With r2SCAN+rVV10, we obtain for ordered Sn₂.₅Si₀.₅C₂ (R3m) (at 2 GPa) an a-axis lattice constant of 3.097 angstrom, a lattice parameter c of 60.24 angstrom, a mass per unit volume of 6.666 g/cm3, an average nearest-neighbor distance of 2.197 angstrom, a shortest C–X distance (X in the first shell) of 1.502 angstrom and a longest C–neighbour distance in the first coordination sphere of 1.867 angstrom. When C3H6N2S (P21/c) is measured, a = 5.898 Å (single crystal, 120 K, single-crystal X-ray diffraction, on the paper's own axes). With r2SCAN+D3(BJ), we obtain for C3H6N2S (P21/c) (at 1 GPa) an a-axis lattice constant of 5.740 angstrom, a cell length b of 14.29 angstrom, a lattice parameter c of 10.78 angstrom, a mass per unit volume of 1.629 g/cm3, an average nearest-neighbor distance of 1.163 angstrom and a shortest C–X distance (X in the first shell) of 1.088 angstrom. With PBEsol, we obtain for Al₁₀WTi (P312) (+1.5% biaxial strain in the (0001) plane) an a-axis lattice constant of 4.976 angstrom, a lattice parameter c of 8.881 angstrom, a mass per unit volume of 4.374 g/cm3, an average nearest-neighbor distance of 2.755 angstrom, a shortest Ti–X distance (X in the first shell) of 2.786 angstrom and a longest Ti–neighbour distance in the first coordination sphere of 2.873 angstrom. Calculations on Fe3Co3Pd2 (P4mm) (at 3 GPa) with PBEsol yield an a-axis lattice constant of 2.762 angstrom, a lattice parameter c of 12.33 angstrom, a mass per unit volume of 9.838 g/cm3, an average nearest-neighbor distance of 2.438 angstrom, a shortest Fe–X distance (X in the first shell) of 2.357 angstrom and a longest Fe–neighbour distance in the first coordination sphere of 2.837 angstrom. Calculations on AlLu₃O₆ (R3) (at 9 GPa) with r²SCAN yield an a-axis lattice constant of 5.384 angstrom, a lattice parameter c of 13.79 angstrom, a mass per unit volume of 9.323 g/cm3, an average nearest-neighbor distance of 1.983 angstrom and a mean distance between the lutetium site and the 6 closest atoms of 2.216 angstrom. Calculations on Sc4CoRu3C8 (I-42m) with r²SCAN yield an a-axis lattice constant of 4.943 angstrom, a lattice parameter c of 14.70 angstrom, a mass per unit volume of 5.900 g/cm3, an average nearest-neighbor distance of 1.772 angstrom, a shortest Ru–X distance (X in the first shell) of 2.116 angstrom and a longest Ru–neighbour distance in the first coordination sphere of 2.209 angstrom. With r²SCAN, we obtain for AuAg₃O₆ (P1) an a-axis lattice constant of 3.740 angstrom, a cell length b of 5.546 angstrom, a lattice parameter c of 6.715 angstrom, a mass per unit volume of 8.050 g/cm3 and an average nearest-neighbor distance of 1.981 angstrom. With r²SCAN, we obtain for SnPbGe3Si (Cm) (Cm order with 71% unlike pairs) an a-axis lattice constant of 14.09 angstrom, a cell length b of 4.210 angstrom, a lattice parameter c of 6.037 angstrom, a mass per unit volume of 5.868 g/cm3 and an average nearest-neighbor distance of 2.528 angstrom. Calculations on ordered Zr₀.₇₅Ti₀.₂₅Sb₀.₅As₀.₅ (P3m1) (P3m1 order with 20% unlike pairs) with r²SCAN yield an a-axis lattice constant of 3.890 angstrom, a lattice parameter c of 13.18 angstrom, a mass per unit volume of 6.871 g/cm3 and an average nearest-neighbor distance of 2.709 angstrom. Calculations on C₆H₈B₂Te₄ (P1̄) with HSE06+D3 yield an a-axis lattice constant of 4.756 angstrom, a cell length b of 7.018 angstrom, a lattice parameter c of 11.04 angstrom, a mass per unit volume of 2.877 g/cm3, an average nearest-neighbor distance of 1.394 angstrom and a shortest Te–X distance (X in the first shell) of 1.661 angstrom. With r²SCAN, we obtain for ordered Sc₂MnFeSi₁.₅Ge₀.₅ (Pm) (-3% biaxial strain in the (010) plane) an a-axis lattice constant of 6.477 angstrom, a cell length b of 3.921 angstrom, a lattice parameter c of 7.444 angstrom, a mass per unit volume of 4.904 g/cm3, an average nearest-neighbor distance of 2.546 angstrom and a shortest Ge–X distance (X in the first shell) of 2.505 angstrom. With r²SCAN, we obtain for Cd2Zn3Te5 (I-4m2) an a-axis lattice constant of 4.434 angstrom, a lattice parameter c of 31.66 angstrom, a mass per unit volume of 5.651 g/cm3 and an average nearest-neighbor distance of 2.694 angstrom. With r2SCAN+rVV10, we obtain for ordered PbS₀.₇₅Se₀.₂₅ (Amm2) an a-axis lattice constant of 8.619 angstrom, a cell length b of 4.171 angstrom, a lattice parameter c of 11.82 angstrom, a mass per unit volume of 7.846 g/cm3 and an average nearest-neighbor distance of 2.718 angstrom. Calculations on Pb₆S₂SeTe₃ (C2/m) (+1.5% biaxial strain in the (001) plane) with r²SCAN yield an a-axis lattice constant of 7.821 angstrom, a cell length b of 13.54 angstrom, a lattice parameter c of 7.599 angstrom, a mass per unit volume of 7.772 g/cm3, an average nearest-neighbor distance of 3.096 angstrom and a shortest Pb–X distance (X in the first shell) of 3.041 angstrom. Calculations on SrEu9Si6 (I4/m) with PBE+U yield an a-axis lattice constant of 7.931 angstrom and a lattice parameter c of 15.49 angstrom. With r²SCAN, we obtain for Mo₂Ta₃Nb₄ (P3̄m1) (at 6 GPa) an a-axis lattice constant of 4.599 angstrom, a lattice parameter c of 8.304 angstrom, a mass per unit volume of 12.08 g/cm3, an average nearest-neighbor distance of 2.743 angstrom, a shortest Nb–X distance (X in the first shell) of 2.748 angstrom and a longest Nb–neighbour distance in the first coordination sphere of 2.832 angstrom.